First-principles data

When a neutral Al vacancy (12-fold site) in LuFe4Al8 (space group I4/mmm) (26-atom cell, from the pure elements) is calculated with SevenNet-0 (machine-learned potential), the defect formation energy is 1.78 eV.
When a neutral Va_V center (next to 6 S) in ordered WVS₃.₅Se₀.₅ (space group P3m1, trigonal) (36-atom supercell) is calculated with r²SCAN (remark: doubtful), the DOS spin polarization near E_F is -5.35 % and the M_tot per cell is 3.556 Bohr magnetons.
When a neutral Ba_In center in BaInO₃ (space group Pm3̄m, cubic) (relative to the pure elements, supercell of 35 atoms) is calculated with r2SCAN+SOC (remark: doubtful: it includes the strain energy of another functional's geometry), the defect formation energy is 1.43 eV.
We ran HSE12s on the (100) SrMgGaGe₂ surface (space group I4̄m2, tetragonal) (8.6-Å-thick slab) and found that its calculated E_gap is 0.00 eV.
When Al₆SbPAs₄ (space group Cm, monoclinic) is calculated with PBEsol (remark: doubtful), the conduction-band effective mass is 0.32 m₀.
We ran HSE06 on a neutral Va_Ta center in ordered Ta₀.₈Nb₀.₂ (space group I4/m, tetragonal) (25-atom supercell) and found that its DOS within ~0.4 eV of E_F is 1.075 states/eV per atom.
We ran r²SCAN on the (110) Sr₂Nb₂O₇ surface (space group C2/m, monoclinic) (16.9-Å-thick slab) and found that its surface formation energy is 0.61 J/m².
We ran LDA on BaMgAl₃ (space group I4̄m2, tetragonal) and found that its DOS within ~0.4 eV of E_F is 0.375 states/eV per atom.
We ran HSE06 on La2Ru2Ir2As3P (space group C2) and found that its E_f is -1.01 eV/atom.
We ran r2SCAN+rVV10 on a neutral Va_Cl center in RbMgCl₃ (space group Pm3̄m, cubic) (40-atom supercell) and found that its M_tot per cell is 1 Bohr magnetons and its highest spin magnetic moment among all atomic sites is 0.061 Bohr magnetons.
When a C_B center (next to 4 As) in B₄PAs₂Sb (space group R3m, rhombohedral) (sublattice concentration 1/16) is calculated with MACE-MPA-0 (machine-learned potential), the ΔE_sub is 1.95 eV.
When the (100) Li₂ZrO₃ surface (space group Cmmm, orthorhombic) (8.4-Å-thick slab) is calculated with HSEsol, the calculated E_gap is 5.63 eV. When bulk Li2ZrO3 (C2/c) is measured, the smallest direct gap is 5.5 eV (powder, UV-vis diffuse reflectance).